Relaxed structures from a DFT study of interstitial Ag in ZnS (F-43m)

They can include metastable forms and reference structures, such as a clean host or a free molecule. Learned potentials proposed many of the starting structures, and made any amorphous part.

A periodic cell (AgS64Zn64, charge -1), relaxed in r2SCAN:
129
Lattice="-10.7802 0 10.7802 0 10.7802 10.7802 -10.7802 10.7802 0" pbc="T T T"
Zn -5.382 5.386 0.004
Zn -8.089 8.083 0.005
Zn -5.384 2.695 2.696
Zn -8.087 5.388 2.699
Zn -2.691 5.397 2.711
Zn -5.385 8.076 2.702
Zn -8.067 10.715 2.738
Zn -10.789 13.369 2.8
S -4.046 4.041 4.049
S -6.739 6.732 4.047
S -9.446 9.404 4.074
S -12.19 12.074 4.093
Zn -8.087 2.696 5.393
Zn -2.735 2.685 5.415
Zn -10.787 5.392 5.399
Zn -5.367 5.394 5.383
Zn -8.08 8.082 5.398
Zn -10.793 10.771 5.398
Zn -5.382 10.774 5.399
Zn -10.788 16.159 5.433
Zn -8.071 13.43 5.453
S -6.702 4.038 6.699
S -4.031 6.741 6.74
S -9.448 6.763 6.728
S -6.726 9.423 6.745
S -12.191 9.469 6.697
S -14.875 12.127 6.757
S -9.447 12.093 6.765
S -12.149 14.803 6.754
Zn -8.034 5.413 8.004
Zn -10.837 8.147 8.021
Zn -5.44 2.687 8.127
Zn -5.378 8.082 8.092
Zn -18.86 10.804 8.109
Zn -13.518 10.786 8.091
Zn -8.081 10.77 8.088
Zn -10.794 13.461 8.094
Zn -5.387 13.468 8.094
Zn -13.474 16.167 8.084
Zn -8.088 16.164 8.089
Zn -10.777 18.862 8.088
S -9.332 3.97 9.213
S -12.417 6.952 9.212
S -6.724 6.737 9.431
S -9.45 9.437 9.405
S -4.03 9.431 9.43
S -14.911 9.486 9.428
S -12.142 12.113 9.438
S -6.74 12.12 9.435
S -14.806 14.809 9.415
S -9.441 14.812 9.435
S -12.126 17.511 9.437
S -17.593 12.178 9.494
Ag -10.43 6.032 10.117
Zn -13.568 8.151 10.784
Zn -8.044 8.156 10.761
Zn -16.236 10.824 10.784
Zn -10.787 10.769 10.778
Zn -5.371 10.787 10.778
Zn -13.485 13.467 10.786
Zn -8.088 13.471 10.782
Zn -2.69 13.467 10.778
Zn -16.108 16.184 10.763
Zn -10.783 16.166 10.785
Zn -13.473 18.865 10.783
Zn -10.786 21.52 10.793
Zn -18.931 13.58 10.954
Zn -9.913 4.303 11.876
S -14.825 6.733 12.139
S -17.51 9.407 12.139
S -12.154 9.433 12.118
S -6.706 9.464 12.128
S -14.804 12.091 12.128
S -9.441 12.12 12.125
S -4.047 12.12 12.127
S -17.301 14.795 12.141
S -12.134 14.816 12.13
S -6.741 14.817 12.13
S -14.808 17.532 12.137
S -9.439 17.513 12.136
S -12.149 20.196 12.145
S -12.237 3.947 12.23
S -9.35 6.946 12.195
S -20.227 11.978 12.195
Zn -18.927 15.988 13.368
Zn -5.443 8.04 13.481
Zn -10.795 8.138 13.489
Zn -13.472 10.768 13.482
Zn -8.088 10.777 13.473
Zn -2.736 10.754 13.484
Zn -16.089 13.432 13.517
Zn -10.782 13.474 13.476
Zn -13.484 16.164 13.481
Zn -10.792 18.858 13.487
S -12.109 6.735 14.831
S -14.817 9.42 14.835
S -9.43 9.451 14.842
S -17.506 12.109 14.839
S -12.127 12.123 14.824
S -6.745 12.131 14.815
S -9.44 14.823 14.827
S -17.598 17.448 14.764
S -12.141 17.511 14.832
S -14.877 20.189 14.818
S -14.805 14.821 14.856
S -20.234 14.754 14.972
Zn -16.239 16.165 16.124
Zn -18.862 18.838 16.142
Zn -13.458 8.079 16.171
Zn -10.779 10.776 16.175
Zn -5.417 10.774 16.175
Zn -13.471 13.468 16.18
Zn -13.519 18.857 16.161
S -12.125 9.427 17.526
S -14.815 12.116 17.53
S -9.429 12.106 17.497
S -17.513 14.809 17.54
S -12.151 14.829 17.515
S -20.21 17.517 17.53
S -14.914 17.519 17.458
S -17.553 20.21 17.513
Zn -10.791 13.462 18.815
Zn -13.57 16.165 18.794
Zn -13.457 10.786 18.878
Zn -16.201 18.872 18.857
S -12.107 12.124 20.218
S -14.826 14.81 20.214
S -17.523 17.506 20.223
S -20.211 20.199 20.211

A periodic cell (AgS64Zn64, atomic moments summing to 0.6 μB), relaxed in r2SCAN:
129
Lattice="-10.7802 0 10.7802 0 10.7802 10.7802 -10.7802 10.7802 0" pbc="T T T"
Zn -5.391 5.386 0.002
Zn -5.392 2.7 2.69
Zn -8.089 5.389 2.698
Zn -2.696 5.403 2.714
Zn -5.39 8.077 2.699
Zn -8.079 10.738 2.723
Zn -10.82 13.377 2.791
S -4.051 4.046 4.044
S -6.742 6.735 4.047
S -9.441 9.418 4.06
S -12.181 12.083 4.082
Zn -2.724 2.699 5.403
Zn -5.385 5.392 5.384
Zn -8.086 8.079 5.394
Zn -2.695 8.086 5.394
Zn -10.786 10.783 5.385
Zn -5.386 10.769 5.399
Zn -8.077 13.441 5.432
Zn -10.789 16.166 5.417
S -6.722 4.035 6.711
S -9.445 6.747 6.741
S -4.041 6.734 6.736
S -6.741 9.423 6.744
S -12.189 9.495 6.671
S -14.857 12.134 6.736
S -9.442 12.104 6.749
S -12.141 14.812 6.747
Zn -8.036 5.4 8.035
Zn -10.834 8.177 7.988
Zn -5.408 2.694 8.094
Zn -2.699 5.388 8.087
Zn -5.381 8.086 8.083
Zn -0.002 8.082 8.087
Zn -13.515 10.793 8.087
Zn -8.087 10.773 8.09
Zn -2.695 10.776 8.083
Zn -10.788 13.467 8.088
Zn -5.392 13.466 8.093
Zn -8.089 16.166 8.09
S -12.438 6.983 9.174
S -9.348 3.959 9.33
S -6.725 6.733 9.434
S -9.446 9.424 9.419
S -4.041 9.432 9.434
S -14.904 9.483 9.42
S -17.54 12.13 9.44
S -12.138 12.118 9.432
S -6.743 12.117 9.433
S -14.819 14.811 9.428
S -9.44 14.813 9.434
S -12.132 17.513 9.434
Ag -10.451 6.128 10.074
Zn -8.035 8.136 10.769
Zn -2.699 8.082 10.781
Zn -13.57 8.152 10.787
Zn -16.214 10.8 10.792
Zn -10.787 10.777 10.777
Zn -5.384 10.787 10.779
Zn -18.836 13.448 10.848
Zn -13.478 13.469 10.784
Zn -8.089 13.471 10.78
Zn -2.695 13.457 10.768
Zn -16.135 16.171 10.777
Zn -10.784 16.167 10.782
Zn -8.089 18.859 10.783
Zn -10.789 21.533 10.782
Zn -9.935 4.38 11.798
S -14.829 6.731 12.136
S -17.52 9.417 12.137
S -12.142 9.426 12.117
S -6.72 9.457 12.134
S -14.819 12.106 12.128
S -9.442 12.123 12.124
S -4.05 12.124 12.124
S -17.425 14.799 12.143
S -12.132 14.816 12.129
S -6.747 14.82 12.127
S -14.82 17.519 12.135
S -9.441 17.513 12.134
S -12.14 20.2 12.134
S -12.198 3.964 12.207
S -9.343 6.847 12.221
S -20.225 12.055 12.164
Zn -10.805 8.125 13.5
Zn -5.411 8.071 13.477
Zn -13.473 10.773 13.475
Zn -8.091 10.788 13.476
Zn -2.725 10.763 13.471
Zn -16.126 13.439 13.502
Zn -10.784 13.472 13.477
Zn -18.835 16.09 13.501
Zn -13.479 16.164 13.479
Zn -10.789 18.86 13.482
S -12.121 6.736 14.835
S -14.822 9.426 14.824
S -9.434 9.448 14.833
S -17.515 12.11 14.834
S -12.134 12.121 14.822
S -6.74 12.133 14.816
S -14.819 14.814 14.838
S -9.442 14.823 14.824
S -17.543 17.502 14.817
S -12.139 17.512 14.828
S -14.858 20.208 14.813
S -20.226 14.779 14.895
Zn -16.215 16.152 16.146
Zn -8.097 8.082 16.167
Zn -10.783 10.782 16.171
Zn -5.411 10.779 16.169
Zn -13.472 13.469 16.174
Zn -8.092 13.474 16.163
Zn -10.787 16.172 16.172
Zn -13.515 18.86 16.157
S -12.125 9.429 17.519
S -14.823 12.123 17.521
S -9.437 12.12 17.504
S -17.52 14.808 17.531
S -12.142 14.826 17.518
S -20.215 17.513 17.525
S -14.906 17.523 17.46
S -17.545 20.216 17.511
Zn -10.803 13.458 18.835
Zn -13.575 16.152 18.79
Zn -8.098 10.784 18.867
Zn -16.197 18.871 18.856
S -12.122 12.114 20.212
S -14.83 14.809 20.216
S -17.522 17.509 20.219
S -20.215 20.202 20.214

A periodic cell (AgS64Zn64, charge +1), relaxed in r2SCAN:
129
Lattice="-10.7802 0 10.7802 0 10.7802 10.7802 -10.7802 10.7802 0" pbc="T T T"
Zn -0.005 0.004 0.006
Zn -2.69 2.689 0.005
Zn -5.368 5.37 0.026
Zn -8.103 8.105 0.026
Zn -2.689 0.004 2.689
Zn -5.381 2.696 2.696
Zn -0.004 2.689 2.69
Zn -8.082 5.392 2.7
Zn -2.696 5.381 2.696
Zn -10.778 8.093 2.698
Zn -5.392 8.082 2.701
Zn -8.093 10.778 2.698
S -4.045 4.043 4.045
S -6.737 6.734 4.043
S -9.429 9.426 4.047
S -12.127 12.124 4.044
Zn -5.368 0.03 5.367
Zn -8.083 2.701 5.393
Zn -2.696 2.696 5.381
Zn -10.775 5.392 5.393
Zn -5.392 5.392 5.393
Zn -0.028 5.37 5.367
Zn -13.449 8.106 5.374
Zn -8.082 8.082 5.393
Zn -2.701 8.083 5.393
Zn -10.778 10.778 5.383
Zn -5.393 10.775 5.393
Zn -8.105 13.45 5.373
S -6.737 4.04 6.738
S -9.432 6.735 6.738
S -4.042 6.735 6.738
S -12.122 9.433 6.74
S -6.737 9.43 6.738
S -14.819 12.132 6.738
S -9.435 12.12 6.739
S -12.133 14.818 6.736
Zn -8.106 0.029 8.108
Zn -10.779 2.697 8.094
Zn -5.392 2.701 8.083
Zn -13.448 5.37 8.108
Zn -8.083 5.392 8.083
Zn -2.7 5.392 8.083
Zn -10.774 8.083 8.083
Zn -5.393 8.082 8.083
Zn -0.028 8.107 8.106
Zn -13.442 10.815 8.068
Zn -8.083 10.775 8.083
Zn -2.697 10.778 8.093
Zn -10.81 13.448 8.066
Zn -5.372 13.45 8.104
Zn -16.035 8.222 8.219
Zn -8.218 16.04 8.216
S -9.429 4.043 9.431
S -12.122 6.736 9.437
S -6.738 6.735 9.434
S -9.428 9.426 9.428
S -4.046 9.427 9.43
S -17.517 12.132 9.437
S -12.126 12.129 9.447
S -6.737 12.12 9.436
S -14.827 14.826 9.429
S -12.134 17.517 9.435
S -14.749 9.508 9.509
S -9.506 14.752 9.506
Zn -8.094 2.697 10.78
Zn -10.779 5.381 10.779
Zn -5.393 5.392 10.776
Zn -13.445 8.069 10.811
Zn -8.083 8.083 10.775
Zn -2.698 8.093 10.779
Zn -16.189 10.816 10.816
Zn -10.771 10.774 10.771
Zn -5.383 10.778 10.778
Zn -8.066 13.449 10.808
Zn -13.483 13.485 10.774
Zn -10.814 16.191 10.814
S -12.127 4.039 12.128
S -14.819 6.735 12.134
S -9.437 6.737 12.123
S -17.517 9.433 12.134
S -12.129 9.447 12.127
S -6.739 9.434 12.123
S -20.212 12.124 12.129
S -14.811 12.131 12.132
S -9.447 12.13 12.126
S -4.043 12.124 12.128
S -17.52 14.82 12.123
S -12.131 14.812 12.131
S -6.736 14.818 12.133
S -14.823 17.518 12.124
S -9.434 17.517 12.134
S -12.127 20.208 12.128
Zn -8.108 5.371 13.449
Zn -10.814 8.069 13.443
Zn -5.373 8.108 13.45
Zn -8.068 10.817 13.441
Zn -13.449 16.192 13.449
Zn -13.485 10.774 13.485
Zn -16.191 13.451 13.45
Zn -10.774 13.486 13.483
S -9.512 9.512 14.746
S -12.134 6.736 14.819
S -14.827 9.425 14.828
S -17.519 12.12 14.822
S -12.133 12.132 14.811
S -6.737 12.132 14.82
S -20.214 14.818 14.822
S -14.757 14.756 14.757
S -9.427 14.825 14.828
S -17.523 17.518 14.783
S -12.123 17.517 14.823
S -14.82 20.212 14.822
Zn -8.224 8.227 16.032
Zn -16.046 16.047 16.044
Zn -10.818 10.819 16.19
Zn -13.451 13.452 16.191
S -12.134 9.433 17.518
S -14.821 12.12 17.519
S -9.435 12.132 17.519
S -17.52 14.784 17.521
S -12.122 14.819 17.52
S -20.255 17.518 17.513
Ag -17.528 17.533 17.521
S -14.784 17.517 17.524
S -17.519 20.256 17.517
S -12.127 12.124 20.213
S -14.821 14.817 20.215
S -20.214 20.212 20.216
S -17.514 17.515 20.254

A periodic cell (AgS64Zn64, charge +1), relaxed in r2SCAN:
129
Lattice="-10.7802 0 10.7802 0 10.7802 10.7802 -10.7802 10.7802 0" pbc="T T T"
Zn -2.699 0.004 2.7
S -3.971 3.98 3.976
S -6.748 6.734 3.997
S -9.508 9.517 3.969
S -12.133 12.135 4.037
Zn -5.27 5.267 5.268
Zn -8.224 8.211 5.252
Zn -10.818 10.822 5.413
Zn -13.451 13.454 5.415
S -6.738 4.001 6.738
S -9.477 6.739 6.729
S -3.999 6.742 6.749
Ag -6.715 6.781 6.743
S -12.138 9.435 6.734
S -6.743 9.489 6.745
S -14.823 12.118 6.736
S -9.435 12.138 6.737
S -12.123 14.823 6.742
Zn -16.17 8.086 8.086
Zn -10.809 8.106 8.1
Zn -13.479 10.779 8.091
Zn -8.113 10.818 8.118
Zn -16.156 13.447 8.104
Zn -10.781 13.478 8.092
Zn -13.455 16.152 8.114
Zn -8.086 16.17 8.087
Zn -8.203 5.276 8.198
Zn -5.264 8.24 8.236
S -12.135 6.735 9.433
S -14.823 9.43 9.434
S -9.441 9.435 9.439
S -17.523 12.118 9.435
S -12.13 12.125 9.432
S -6.734 12.139 9.442
S -14.823 14.814 9.441
S -9.434 14.822 9.435
S -12.12 17.521 9.437
S -9.495 3.984 9.5
S -6.737 6.744 9.485
S -3.957 9.516 9.52
Zn -10.777 0.002 10.777
Zn -13.476 2.702 10.782
Zn -10.806 5.417 10.81
Zn -13.478 8.089 10.779
Zn -8.107 8.115 10.815
Zn -16.166 10.779 10.778
Zn -10.79 10.785 10.787
Zn -5.406 10.822 10.82
Zn -18.846 13.455 10.806
Zn -13.471 13.468 10.787
Zn -8.094 13.479 10.782
Zn -16.151 16.154 10.81
Zn -10.781 16.165 10.779
Zn -13.437 18.848 10.821
S -12.125 4.04 12.129
S -14.824 6.735 12.122
S -9.433 6.737 12.14
S -17.522 9.434 12.119
S -12.13 9.428 12.129
S -6.731 9.438 12.139
S -20.221 12.134 12.125
S -14.825 12.124 12.129
S -9.433 12.123 12.128
S -4.035 12.139 12.137
S -17.518 14.82 12.138
S -12.128 14.82 12.129
S -6.738 14.823 12.122
S -14.821 17.521 12.139
S -9.44 17.522 12.12
S -12.125 20.23 12.132
Zn -13.443 5.417 13.447
Zn -18.844 10.821 13.44
Zn -8.119 16.148 13.446
Zn -10.81 18.855 13.448
Zn -10.779 2.701 13.478
Zn -16.158 8.105 13.45
Zn -10.78 8.092 13.479
Zn -13.472 10.783 13.471
Zn -8.092 10.78 13.479
Zn -16.165 13.476 13.478
Zn -10.789 13.466 13.47
Zn -5.414 13.459 13.456
Zn -18.865 16.171 13.486
Zn -13.477 16.165 13.476
Zn -16.171 18.866 13.488
S -12.122 6.739 14.828
S -14.824 9.435 14.821
S -9.433 9.431 14.825
S -17.52 12.136 14.824
S -12.13 12.122 14.825
S -6.737 12.12 14.824
S -20.217 14.821 14.823
S -14.822 14.821 14.823
S -9.442 14.813 14.82
S -17.517 17.515 14.827
S -12.136 17.522 14.818
S -14.82 20.216 14.822
Zn -10.813 16.152 16.145
Zn -13.455 8.111 16.156
Zn -8.086 8.085 16.17
Zn -16.149 10.813 16.156
Zn -10.779 10.778 16.166
Zn -8.106 13.449 16.154
Zn -18.865 13.488 16.172
Zn -13.475 13.479 16.164
Zn -21.554 16.172 16.174
Zn -16.17 16.17 16.17
Zn -13.486 18.865 16.171
Zn -16.172 21.551 16.172
S -12.121 9.436 17.524
S -14.816 12.137 17.523
S -9.435 12.119 17.523
S -17.517 14.825 17.52
S -12.136 14.822 17.521
S -20.21 17.516 17.519
S -14.826 17.516 17.518
S -17.518 20.207 17.518
Zn -10.801 13.459 18.847
Zn -13.436 10.822 18.851
Zn -16.171 13.486 18.866
Zn -13.486 16.172 18.866
Zn -21.551 18.866 18.865
Zn -18.865 21.55 18.865
S -12.12 12.138 20.224
S -14.821 14.819 20.217
S -17.518 17.516 20.211
S -20.216 20.214 20.217
Zn -16.171 16.172 21.552
Zn -18.866 18.865 21.551

A periodic cell (AgS27Zn27, charge +1), relaxed in r2SCAN with forces of up to 0.18 eV/Å left:
55
Lattice="-8.0852 0 8.0852 0 8.0852 8.0852 -8.0852 8.0852 0" pbc="T T T"
Zn -2.741 2.732 0.062
Zn -2.745 0.053 2.747
Zn -5.43 2.738 2.749
Zn -2.679 5.401 2.72
Zn -8.073 10.79 2.717
S -6.671 6.92 3.977
S -4.03 4.05 4.075
S -9.443 9.457 4.054
Ag -7.571 4.906 4.91
Zn -13.486 8.074 5.415
Zn -8.08 8.161 5.392
Zn -10.762 10.793 5.416
Zn -5.389 10.783 5.394
Zn -8.084 13.477 5.404
Zn -5.155 5.42 5.527
S -9.377 6.681 6.707
S -12.081 9.384 6.733
S -4.01 6.818 6.838
S -6.732 9.451 6.761
S -9.435 12.142 6.765
S -6.66 3.954 6.925
Zn -10.724 8.035 8.048
Zn -13.475 5.395 8.083
Zn -16.153 8.098 8.097
Zn -8.09 10.79 8.086
Zn -10.782 13.469 8.109
Zn -8.073 5.381 8.174
Zn -5.431 8.137 8.154
Zn -13.353 10.658 8.163
S -12.078 6.706 9.404
S -9.407 9.385 9.407
S -12.123 12.118 9.45
S -6.75 12.141 9.439
S -9.508 14.906 9.415
S -9.439 4.033 9.473
S -6.731 6.736 9.476
S -14.818 9.423 9.452
S -4.087 9.475 9.493
Zn -8.11 13.598 10.564
Zn -13.345 8.14 10.677
Zn -10.827 10.668 10.681
Zn -8.093 8.072 10.803
Zn -13.478 13.468 10.807
S -12.116 9.424 12.14
S -9.592 12.058 12.061
S -12.148 14.826 12.144
S -9.437 6.737 12.161
S -6.751 9.417 12.156
S -14.82 12.122 12.151
Zn -10.78 8.091 13.478
Zn -8.182 10.572 13.529
Zn -10.84 13.465 13.479
S -12.145 12.117 14.843
S -14.834 14.817 14.847
S -9.503 9.403 14.911

A periodic cell (AgS27Zn27, charge -1), relaxed in r2SCAN with forces of up to 0.11 eV/Å left:
55
Lattice="-8.0852 0 8.0852 0 8.0852 8.0852 -8.0852 8.0852 0" pbc="T T T"
Zn -5.29 2.788 2.718
Zn -8.055 5.386 2.709
Zn -10.777 8.09 2.716
Zn -5.402 8.081 2.706
Zn -8.072 10.735 2.701
S -3.947 4.119 4.065
S -6.704 6.715 4.06
S -9.43 9.43 4.063
Zn -5.351 5.398 5.429
Zn -8.055 8.085 5.352
Zn -2.686 8.095 5.426
Zn -10.756 10.806 5.414
Zn -8.059 13.445 5.436
Zn -8.062 2.797 5.497
Zn -13.384 8.119 5.477
S -9.421 6.718 6.578
S -6.711 9.409 6.738
S -6.722 4.131 6.837
S -3.992 6.735 6.77
S -12.038 9.456 6.824
S -9.395 12.106 6.781
Zn -8.186 5.426 8.146
Zn -10.743 8.04 8.083
Zn -16.138 8.09 8.087
Zn -5.337 8.091 8.082
Zn -2.713 10.704 8.064
Zn -13.45 10.813 8.102
Zn -8.045 10.771 8.107
Zn -10.741 13.473 8.117
Zn -5.412 13.456 8.079
S -9.446 3.85 9.419
S -12.25 6.717 9.434
S -6.543 6.664 9.379
S -14.789 9.43 9.432
S -9.39 9.518 9.45
S -4.045 9.426 9.464
S -12.066 12.098 9.464
S -6.708 12.113 9.454
S -9.4 14.832 9.458
Zn -9.184 7.065 9.71
Zn -10.726 5.392 10.699
Zn -10.731 10.758 10.804
Zn -13.416 13.437 10.788
Ag -7.523 8.031 11.283
S -12.115 9.415 12.14
S -14.812 12.11 12.124
S -9.397 12.113 12.142
S -12.133 14.827 12.152
S -9.465 6.672 12.303
S -6.436 9.756 12.436
Zn -10.783 13.452 13.43
Zn -13.469 10.775 13.474
S -9.396 9.422 14.819
S -12.119 12.106 14.822
S -14.788 14.827 14.816

A periodic cell (AgS27Zn27, atomic moments summing to 0.7 μB), relaxed in r2SCAN:
55
Lattice="-8.0852 0 8.0852 0 8.0852 8.0852 -8.0852 8.0852 0" pbc="T T T"
Zn -5.438 5.436 0.036
Zn -8.084 8.089 0.011
Zn -5.388 2.739 2.726
Zn -8.071 5.433 2.669
Zn -2.746 5.465 2.746
Zn -8.079 10.803 2.724
Zn -10.744 8.058 2.765
S -6.747 6.774 4.042
S -4.041 4.059 4.061
S -9.434 9.457 4.057
Zn -2.689 2.726 5.407
Zn -10.735 5.384 5.442
Zn -5.357 5.462 5.362
Zn -13.425 8.062 5.445
Zn -2.74 8.084 5.367
Zn -8.069 8.151 5.391
Zn -5.419 10.786 5.395
S -6.613 4.084 6.719
S -4.04 6.754 6.759
S -9.412 6.865 6.77
S -6.727 9.443 6.771
S -12.121 9.456 6.752
S -9.424 12.142 6.756
Ag -9.259 3.82 6.952
Zn -2.69 5.411 8.097
Zn -10.789 8.149 8.117
Zn -5.391 8.091 8.082
Zn -13.456 10.804 8.098
Zn -8.08 10.802 8.102
Zn -8.005 5.584 8.186
Zn -2.918 10.718 8.233
S -12.148 6.779 9.442
S -14.84 9.468 9.426
S -12.121 12.143 9.448
S -9.438 14.843 9.445
S -6.664 6.773 9.523
S -9.412 9.443 9.459
S -4.091 9.356 9.542
S -6.731 12.129 9.458
S -9.465 4.086 9.585
Zn -13.502 8.132 10.777
Zn -8.109 8.087 10.798
Zn -10.783 10.789 10.768
Zn -13.43 13.46 10.84
S -9.397 12.129 12.036
S -9.435 6.755 12.148
S -6.656 9.353 12.102
S -12.144 9.457 12.123
S -14.822 12.143 12.146
S -12.082 14.785 12.194
Zn -7.962 10.713 13.295
Zn -8.086 5.412 13.487
S -9.462 9.32 14.82
S -14.828 14.838 14.83
S -12.242 12.133 14.869

A periodic cell (AgS27Zn27, charge +1), relaxed in HSE06:
55
Lattice="-8.0852 0 8.0852 0 8.0852 8.0852 -8.0852 8.0852 0" pbc="T T T"
Zn -0.074 0.044 0.054
Zn -2.625 2.594 0.074
Zn -5.398 5.392 0.107
Zn -2.647 0.043 2.626
Zn -0.092 2.598 2.608
Zn -2.713 5.378 2.692
Zn -5.406 8.07 2.697
S -4.054 4.034 4.034
S -6.746 6.721 4.038
S -9.449 9.409 4.05
Zn -5.404 0.108 5.381
Zn -2.714 2.697 5.375
Zn -10.68 5.392 5.387
Zn -5.402 5.381 5.382
Zn -0.126 5.386 5.37
Zn -8.087 8.069 5.379
Zn -2.716 8.069 5.384
Zn -5.395 10.652 5.39
S -6.751 4.032 6.73
S -4.056 6.723 6.727
S -12.124 9.439 6.745
S -6.765 9.41 6.745
S -9.456 12.105 6.739
S -9.431 6.745 6.751
Zn -5.41 2.697 8.069
Zn -8.093 5.378 8.069
Zn -2.717 5.385 8.067
Zn -10.786 8.095 8.085
Zn -5.401 8.068 8.067
Zn -8.102 10.778 8.082
S -9.443 4.037 9.425
S -12.118 6.745 9.441
S -6.773 6.746 9.409
S -14.821 9.41 9.42
S -9.445 9.434 9.425
S -4.069 9.409 9.43
S -12.131 12.104 9.413
S -6.758 12.105 9.438
S -9.445 14.791 9.425
Zn -5.416 5.385 10.657
Zn -8.106 8.096 10.763
Zn -10.788 10.778 10.767
Zn -5.396 10.783 10.779
Zn -8.089 13.471 10.782
S -14.924 12.043 12.029
S -9.459 6.745 12.098
S -12.124 9.409 12.105
S -6.766 9.44 12.104
S -9.433 12.105 12.111
S -12.093 14.876 12.066
Zn -8.092 10.783 13.473
Ag -13.484 13.387 13.472
S -9.438 9.409 14.801
S -12.047 12.042 14.911
S -14.887 14.877 14.865

A periodic cell (AgS27Zn27, net moment 1 μB), relaxed in HSE06 with forces of up to 0.10 eV/Å left:
55
Lattice="-8.0852 0 8.0852 0 8.0852 8.0852 -8.0852 8.0852 0" pbc="T T T"
Zn -0.023 2.715 2.7
Zn -1.877 4.424 3.671
S -4.139 4.03 4.046
S -6.779 6.763 4.009
S -9.48 9.419 4.037
Zn -2.791 2.652 5.419
Zn -0.018 5.354 5.359
Zn -5.413 5.451 5.352
Zn -8.12 8.091 5.367
S -6.775 4.087 6.66
S -9.493 6.772 6.711
S -4.071 6.769 6.712
S -12.273 9.471 6.675
S -6.773 9.454 6.696
S -9.486 12.113 6.74
Zn -8.083 5.438 8.001
Zn -5.426 8.12 8.046
Zn -10.873 8.193 7.965
Zn -5.513 13.472 7.973
Zn -5.479 2.754 8.056
Zn -2.73 5.416 8.055
Zn -8.12 10.788 8.066
S -12.491 7.006 9.126
S -9.404 4.026 9.304
S -6.765 6.76 9.392
S -9.492 9.444 9.382
S -4.065 9.447 9.391
S -14.923 9.488 9.379
S -6.786 12.142 9.393
S -12.171 12.153 9.384
S -9.476 14.844 9.394
Ag -10.515 6.171 10.033
Zn -5.408 5.422 10.736
Zn -2.727 8.105 10.746
Zn -8.079 8.161 10.719
Zn -10.829 10.809 10.73
Zn -5.41 10.812 10.713
Zn -8.123 13.51 10.739
Zn -13.591 8.177 10.753
S -9.391 6.864 12.149
S -12.167 9.445 12.077
S -6.774 9.496 12.07
S -14.79 12.135 12.093
S -9.489 12.161 12.073
S -12.171 14.852 12.088
Zn -10.838 8.132 13.445
Zn -5.484 8.097 13.404
Zn -13.479 10.79 13.446
Zn -8.141 10.827 13.421
Zn -10.825 13.512 13.433
S -14.927 14.852 14.748
S -9.49 9.476 14.767
S -12.166 12.156 14.785
Zn -8.158 8.125 16.115
Zn -10.834 10.808 16.119

A periodic cell (AgS27Zn27, charge -1), relaxed in HSE06:
55
Lattice="-8.0852 0 8.0852 0 8.0852 8.0852 -8.0852 8.0852 0" pbc="T T T"
Zn -0.103 2.846 2.812
Zn -1.87 4.352 3.746
S -6.776 6.762 4.013
S -4.176 4.006 4.083
S -9.489 9.355 4.07
Zn -0.093 5.252 5.224
Zn -5.403 5.453 5.351
Zn -8.112 8.081 5.38
Zn -10.865 10.718 5.444
S -6.766 4.087 6.644
S -9.499 6.776 6.711
S -4.05 6.783 6.702
S -12.3 9.449 6.697
S -6.759 9.46 6.7
S -9.506 12.093 6.807
Zn -8.058 5.458 7.97
Zn -5.402 8.131 8.043
Zn -10.896 8.168 7.989
Zn -5.513 2.737 8.074
Zn -2.731 5.416 8.064
Zn -8.122 10.786 8.076
S -9.362 4.039 9.195
S -12.483 6.968 9.164
S -6.748 6.781 9.384
S -9.501 9.441 9.371
S -14.982 9.532 9.419
S -4.048 9.462 9.387
S -12.171 12.141 9.375
S -6.78 12.143 9.389
S -9.474 14.849 9.392
Ag -10.489 6.087 10.051
Zn -5.368 5.444 10.713
Zn -13.624 8.194 10.726
Zn -8.078 8.184 10.712
Zn -10.832 10.806 10.728
Zn -5.399 10.826 10.715
Zn -8.12 13.512 10.735
Zn -2.72 8.108 10.75
S -9.39 6.951 12.117
S -12.178 9.44 12.061
S -6.758 9.501 12.059
S -14.648 12.138 12.075
S -9.489 12.165 12.075
S -12.169 14.873 12.092
Zn -5.518 8.078 13.421
Zn -10.819 8.153 13.418
Zn -8.134 10.819 13.416
Zn -10.833 13.519 13.435
Zn -13.443 10.788 13.454
S -14.999 14.811 14.698
S -9.486 9.477 14.766
S -12.17 12.174 14.802
Zn -13.634 13.506 16.032
Zn -8.137 8.131 16.114
Zn -10.814 10.829 16.105

A periodic cell (AgS27Zn27, charge +1), relaxed in DD-RSH-CAM with forces of up to 0.14 eV/Å left:
55
Lattice="-8.0852 0 8.0852 0 8.0852 8.0852 -8.0852 8.0852 0" pbc="T T T"
Zn -0.07 0.039 0.05
Zn -2.628 2.596 0.071
Zn -5.397 5.392 0.11
Zn -2.651 0.038 2.63
Zn -0.088 2.6 2.612
Zn -2.713 5.376 2.692
Zn -5.406 8.069 2.697
S -4.054 4.034 4.034
S -6.746 6.722 4.038
S -9.45 9.409 4.051
Zn -5.404 0.11 5.381
Zn -2.714 2.697 5.375
Zn -10.678 5.392 5.388
Zn -5.402 5.38 5.382
Zn -0.129 5.386 5.369
Zn -8.087 8.068 5.379
Zn -2.716 8.068 5.383
Zn -5.395 10.65 5.389
S -6.751 4.033 6.73
S -4.057 6.723 6.727
S -12.123 9.441 6.746
S -6.766 9.41 6.747
S -9.456 12.104 6.74
S -9.43 6.748 6.753
Zn -5.409 2.697 8.069
Zn -8.093 5.377 8.069
Zn -2.718 5.384 8.067
Zn -10.785 8.095 8.085
Zn -5.401 8.067 8.067
Zn -8.103 10.777 8.083
S -9.443 4.039 9.425
S -12.116 6.748 9.442
S -6.775 6.748 9.408
S -14.82 9.41 9.42
S -9.446 9.434 9.424
S -4.07 9.409 9.431
S -12.13 12.104 9.413
S -6.76 12.105 9.438
S -9.445 14.79 9.425
Zn -5.417 5.385 10.654
Zn -8.107 8.096 10.763
Zn -10.788 10.777 10.767
Zn -5.396 10.783 10.779
Zn -8.088 13.47 10.782
S -14.919 12.046 12.034
S -9.461 6.748 12.095
S -12.123 9.41 12.103
S -6.768 9.442 12.102
S -9.433 12.105 12.11
S -12.097 14.872 12.07
Zn -8.092 10.783 13.473
Ag -13.484 13.39 13.472
S -9.438 9.409 14.799
S -12.05 12.046 14.907
S -14.884 14.872 14.861
